hexagonal ZnTe [No. 186] | SevenNet-l3i5 (machine-learned potential) | compression modulus 44 GPa; vs observed: ZnTe (zinc blende (ZnTe-I), F-43m): bulk modulus = 50.6 GPa (powder, high-pressure XRD)
SiO2 [Pna21], +3% uniaxial strain along [001], other dimensions held | GGA-PBE | average electron effective mass 0.56 m0; vs observed: SiO2 (amorphous): electron mass = 0.5 m_e (film, tunnelling effective mass, thermally grown thin oxide, Fowler-Nordheim tunnelling)
ScBN2 [P3m1] | PET-OMAD-S (machine-learned potential) (remark: doubtful: the cell is unstable against strain in DFT) | elastic constant C11 -1354 GPa | elastic constant C12 1633 GPa | elastic constant C13 159.9 GPa | elastic constant C33 351.1 GPa | elastic constant C44 -1007 GPa
orthorhombic ordered PbZr0.5Ti0.5O3 [No. 25], +0.5% biaxial strain in the (001) plane | r²SCAN (remark: doubtful) | average electron effective mass 1.15 m0